Simulation summary

## RbBi₂ [Fd3̄m], K-on-Rb substitution, 1 in every 8 substituted
DFT-r2SCAN results
lattice parameter a: 9.612 Å
mean dopant–neighbour distance over the 16 closest atoms: 4.012 Å
relative change in volume per atom: -0.391 %

## CsCuCl₂Br [Cmcm], (100) slab, t_film = 7.2 Å
DFT-PBEsol results
surface formation energy: 0.1 J m-2

## ordered In₀.₅Al₀.₅Sb [Cm]
DFT (LDA) results
lattice parameter a: 7.706 Å
b-axis lattice constant: 4.449 Å
c: 7.705 Å
D_calc: 5.137 g/cm^3
mean nearest-neighbour distance: 2.687 Å
average distance d_avg from Sb to the 4 nearest atoms: 2.726 Å

## TiZrCN [P4/mmm], neutral Ti vacancy, 32-atom simulation cell
DFT-r2SCAN results
mean outward relaxation of the nearest neighbours around the defect: 0.189 Å
greatest distance moved by any host atom: 0.210 Å

## CsKMnH₆ [F4̄3m]
DFT-PBE results
maximum local spin moment: 2.334 μB

## TiWN2 [P-6m2], (11-20) surface, 7.1 Å film
DFT-PBEsol results
surface formation energy: 3.2 J m-2

## CoNiAl2 [P4/mmm], (110) surface, 4.1 Å film
DFT (LDA) results
remark: doubtful: it includes the strain energy of another functional's geometry
surface formation energy: 2.4 J m-2

## V2NbN3 [P-6m2], neutral N vacancy (next to 3 Nb and 3 V), 24-atom cell
DFT-PBE results
mean outward relaxation of the nearest neighbours around the defect: 0.023 Å
greatest distance moved by any host atom: 0.062 Å

## InSn [P6₃/mmc], (101̄0) slab, t_film = 12.0 Å
revPBE results
vacuum work function: 3.8 eV

## PdSeS [Pca2₁], (010) slab, t_film = 11.4 Å
DFT-PBEsol results
electron affinity (EA): 4.4 eV

## CSi₃ [P3m1]
PW91 results
density of states N(E) averaged over approximately EF ± 0.2 eV: 0.187 states/eV per atom
mean magnitude of the group velocity on the Fermi surface: 4.804 10⁵ m/s

## β-NiH, (001) slab, t_film = 9.2 Å
MACE-MPA-0 (machine-learned potential) results
surface formation energy: 2.5 J m-2

## AlN, slab model of the (110) surface, around 11 Å in thickness
DFT-PBEsol results
ionization potential: 5.6 eV

## ordered CuI₀.₂₅Br₀.₇₅ [P4̄3m]
PET-MAD-S 1.6 (machine-learned potential) results
heat of formation: -0.4 eV/atom

## HfSSe [P3m1], atomically thin sheet, layer count 4
HSE06@PBE results
calculated Eg (direct): 2.461 eV

## matlockite PbFCl, (100) slab, t_film = 10.2 Å
DFT-PBEsol results
ionization potential: 6.4 eV

## Cs₂O [R3̄m]
DFT (LDA) results
remark: doubtful: it relaxed to a cell whose proportions differ from the given one's by over 8%
heat of formation: -1.5 eV/atom
experimental value: formation enthalpy -345.9 kJ/mol (298 K, thermochemical tables)

## CeCuBi [F4̄3m]
DFT-PBE results
cell volume per atom: 26 Å^3/atom

## cubic CaF₂, (111) slab, t_film = 15.7 Å
HSE06@PBE results
electron affinity (EA): 1.1 eV

## AgTe₂Se [I4/mmm]
PET-OMAD-S (machine-learned potential) results
cell volume per atom: 25 Å^3/atom

## 3R-MoTe₂, atomically thin sheet, layer count 1
rVV10 results
ionization potential: 5.0 eV
experimental value: MoTe2 (P63/mmc): ionisation energy 4.9 eV ((0001) face, photoemission)

## W₃ReS₆Se₂ [Cm], P-on-Se substitution (next to 2 Re and 1 W), P doping level: 25%
PBE+D3(BJ) results
lattice parameter a: 12.34 Å
b-axis lattice constant: 3.175 Å
c: 10.94 Å
mean dopant–neighbour distance over the 3 closest atoms: 2.422 Å
relative change in volume per atom: -0.600 %

## LaAuAl3 [I4mm], (100) surface, 4.4 Å film
vdW-DF-cx results
calculated band gap Eg: 0.0 eV
experimental value: bulk LaAuAl3 (I4mm): band gap 0 eV (a metal, no gap)

## Ta₃VZr₄C₄N₄ [P3m1]
DFT-PBE results
calculated band gap Eg: 0.0 eV